Calculated properties

zinc-blende ZnS, +2% uniaxial strain along [111], other dimensions held
functional: TASK
calculated band gap E_g: 3.75 eV
experiment: unstrained ZnS (β, F-43m): band gap 3.6 eV (0 K)

Ti3Co2Ni2Si5 [Pmm2], +3% biaxial strain in the (001) plane
functional: r2SCAN meta-GGA
DOS near E_F (about ±0.4 eV): 0.440 states/eV per atom

orthorhombic sodium fluoroborate, +2% biaxial strain in the (001) plane
functional: GW (G0W0@PBEsol)
calculated band gap E_g: 12.57 eV

Ge2O6Ti [C2], +1.5% biaxial strain in the (001) plane
functional: DFT (PBEsol)
maximum distance from Ti to its first-shell neighbors: 1.809 Å
strain perpendicular to the (001) plane: -0.482 %

C2HfNb [Pmmn]
functional: PET-OMat-S (machine-learned potential)
average volume per atom: 11.9 A^3/atom

AgAlS2 (silver aluminium sulfide) [P3m1]
functional: PBE0@PBE
calculated band gap E_g: 3.56 eV
experiment: AgAlS2 (chalcopyrite, I-42d): band gap 3.13 eV

MoSSe3Te2W2, two-dimensional (2D) nanosheet
functional: PW91
calculated band gap E_g: 1.37 eV

Si2CrMo2N5 [R3m]
functional: r2SCAN meta-GGA
remark: not the ground state; doubtful: it includes the strain energy of another functional's geometry
ΔH_f: -0.44 eV per atom

HfZrZn6 [I4mm]
functional: DFT (PBEsol)
DOS near E_F (about ±0.2 eV): 0.341 states/eV per atom

CuIn [R-3m]
functional: MACE-MPA-0 (machine-learned potential)
average volume per atom: 18.6 A^3/atom

GaAl3As4 [Cc]
functional: r2SCAN meta-GGA
calculated smallest valence-to-conduction band gap at the same k-point: 1.791 eV
experiment: Ga0.25Al0.75As (alloy, F-43m): smallest direct gap 2.42 eV (300 K, Schottky barrier photoresponse)

Cd7Se8Zn [P3m1]
functional: r2SCAN meta-GGA
ΔH_f: -0.75 eV per atom

Ta3Nb3Ge2 [R32], +1.5% uniaxial strain along [0001], other dimensions held
functional: DFT (PBEsol)
mean NN distance: 2.642 Å
shortest center-to-vertex distance in the Nb coordination polyhedron: 2.568 Å
maximum distance from Nb to its first-shell neighbors: 3.174 Å

BrCuLuN [P3m1], on the lattice of LuCuNI
functional: GW (G0W0@PBE)
remark: doubtful
calculated band gap E_g: 2.24 eV

HfTiO4 [P-4m2], on the lattice of HfZrO4
functional: r2SCAN meta-GGA
lowest optical phonon frequency at Γ (imaginary shown as negative): -174.1 1/cm

Hf2N4TiV [P2/m]
functional: DFT (PBE)
average volume per atom: 10.6 A^3/atom

As2GaIn2P [Cm], +1% uniaxial strain along [001]
functional: HSE06@PBE
calculated smallest valence-to-conduction band gap at the same k-point: 0.763 eV

Co3Fe2Ni2Pd [Pmm2]
functional: DFT (PBE)
DOS near E_F (about ±0.2 eV): 0.780 states/eV per atom
spin polarisation near the Fermi level: -59.11 %
largest single-site spin moment (m_max): 2.840 μ_B

CuGeO2 [P4/nmm]
functional: r2SCAN+rVV10
DOS near E_F (about ±0.2 eV): 0.256 states/eV per atom

GeS2 [P42/nmc], -1.5% biaxial strain in the (001) plane
functional: PBE+D3(BJ)
average volume per atom: 21.5 A^3/atom
experiment: unstrained GeS2 (I-42d): volume 22.88 Å³/atom (diffraction)

Ge2N4Si [R3m], +3% biaxial strain in the (11-20) plane
functional: optB88-vdW
calculated smallest valence-to-conduction band gap at the same k-point: 1.501 eV

AgAlSSe [R3m], +3% biaxial strain in the (0001) plane
functional: revPBE+D3(BJ)
average volume per atom: 23.2 A^3/atom

Ga5GeSn2 [P3m1]
functional: r2SCAN meta-GGA
DOS near E_F (about ±0.2 eV): 0.397 states/eV per atom

rhombohedral BaTiO3 [R3m]
functional: GW (G0W0@PBE)
calculated band gap E_g: 3.91 eV
experiment: BaTiO3 (tetragonal, P4mm): band gap 3.2 eV